We ran RPBE on the (100) surface of PdP2 in C2/c and found that its RPBE adsorption energy of H is -0.75 eV.
We ran PET-MAD, by classical dynamics on the potassium lutetium copper sulfide K3Lu2Cu3S6 in #12 (element: Cu, temperature: 600, vacancies: 0) and found that its log10 of the Cu tracer diffusivity (or its upper bound) at 600 K in the defect-free crystal from universal MLIP molecular dynamics is -5.32 cm²/s, its decimal logarithm of the perfect-crystal copper-ion conductivity at 600 K (universal-potential molecular dynamics, estimate or upper limit) is -0.43 S/cm and its Cu diffusion activation energy E_a (defect-free crystal, universal MLIP MD) is 0.16 eV.
When the lithium titanium osmium silicide LiTi2Os3Si3 in #38 is calculated with DFT-PBEsol, the net magnetization is 0.0 Bohr magnetons per atom.
We ran r2SCAN+rVV10 on Rb2TiF6 in P-3m1 and found that its ΔH_f is -3.6 eV/atom.
In the lab, LaAlSi2 (P-3m1) shows a volume of 21.80 Å³/atom (diffraction). When the lanthanum aluminum silicide LaAlSi2 in #164 is calculated with DFT (r2SCAN), the volume is 22 Å3/atom.
We ran DFT (r2SCAN) on LuNiGa4 in Cmcm and found that its volume is 16 Å3/atom.
When Nd4CdS5F4 in P4/nmm is calculated with r2SCANh (remark: 4f levels left out), the calculated lowest direct bandgap is 2.08 eV.
When Ca3GeO (Pm-3m) is measured, the volume is 21.14 Å³/atom (diffraction). We ran DFT (r2SCAN) on cubic antiperovskite Ca3GeO in Pm-3m and found that its volume is 21 Å3/atom.